DFT results

Pt4Cu3Sb (I4/mmm) | DFT-r2SCAN | V/N 14.5 Å3/atom
Zr$_3$NiIr$_2$Zn$_2$In (Amm2) | DFT-r2SCAN | V/N 17.2 Å3/atom
C$_{11}$H$_{11}$N$_3$O$_2$ (Cc) | r2SCAN+rVV10 | V/N 9.2 Å3/atom
C$_8$H$_{20}$Br$_2$CoO$_6$ (P$\bar{1}$) | r2SCAN+rVV10 | V/N 9.3 Å3/atom [experimental value: volume 9.81 Å³/atom (173 K, diffraction)]
Ca$_3$GeS$_4$ (Pmm2) | DFT-r2SCAN | V/N 22.7 Å3/atom
CsIBr$_6$ (C2/m) | r2SCAN+rVV10 | V/N 38.5 Å3/atom
intermetallic ZrAuAl (F$\bar{4}$3m) | DFT-r2SCAN | V/N 20.8 Å3/atom
Rb8Tl11 (R-3c) | DFT-r2SCAN | V/N 43.5 Å3/atom
CaAg8Zn2 (C2/m) | DFT-r2SCAN | V/N 17.7 Å3/atom
RbAcVS4 (P21/m) | r2SCAN+rVV10 | V/N 28.2 Å3/atom
NiPt3 (Cmmm) | DFT-r2SCAN | V/N 14.4 Å3/atom
titanium tin boride Ti$_5$Sn$_3$B (P6$_3$/mcm) | DFT-r2SCAN | V/N 17.1 Å3/atom
K$_2$CaCr$_2$O$_8$·2H$_2$O (P$\bar{1}$) | DFT-r2SCAN | V/N 13.3 Å3/atom
AsP (R$\bar{3}$m) | r2SCAN+rVV10 | V/N 20.4 Å3/atom
tantalum ruthenium sulfide TaRuS$_4$ (Amm2) | r2SCAN+rVV10 | V/N 18.6 Å3/atom
YNi2Al2 (I4/mmm) | DFT-r2SCAN | V/N 16.2 Å3/atom
terbium manganese carbide Tb$_{10}$Mn$_{13}$C$_{18}$ (I$\bar{4}$3m) | DFT-r2SCAN | V/N 12.9 Å3/atom
sodium barium plutonium oxide NaBa$_4$Pu$_3$O$_{12}$ (C2/m) | DFT-r2SCAN | V/N 16.4 Å3/atom
C24H24N6O8S2Zn (P-1) | r2SCAN+rVV10 | V/N 9.0 Å3/atom
Sc3Ag2Al4 (C2/m) | DFT-r2SCAN | V/N 18.7 Å3/atom
intermetallic Ba$_2$CuAu$_6$Ga (R$\bar{3}$m) | DFT-r2SCAN | V/N 24.1 Å3/atom
tungsten chromium boride WCrB (Pnma) | DFT-r2SCAN | V/N 10.7 Å3/atom
SrRhIrP2 (I-4m2) | DFT-r2SCAN | V/N 18.6 Å3/atom
MoMn4Ga (F-43m) | DFT-r2SCAN | V/N 12.9 Å3/atom
strontium iron niobium oxide Sr$_3$FeNb$_2$O$_9$ (P$\bar{1}$) | r2SCAN+U | V/N 13.1 Å3/atom
intermetallic ScPd$_2$Au$_8$ (C2/m) | DFT-r2SCAN | V/N 17.1 Å3/atom
Sc5Rh4Si10 (P4/mbm) | DFT-r2SCAN | V/N 16.2 Å3/atom
La$_4$GeTeSe$_2$ (P2/m) | r2SCAN+rVV10 | V/N 30.3 Å3/atom
Ti4VGa3 (I4/mmm) | DFT-r2SCAN | V/N 15.3 Å3/atom
intermetallic Ba$_2$AgIn$_4$Ga$_3$ (P$\bar{4}$m2) | DFT-r2SCAN | V/N 26.4 Å3/atom
potassium silver gallium fluoride KAg$_2$GaF$_6$ (P2$_1$/c) | DFT-r2SCAN | V/N 14.7 Å3/atom
Yb$_2$BeSi$_2$O$_7$ (P$\bar{4}$2$_1$m) | DFT-r2SCAN | V/N 11.6 Å3/atom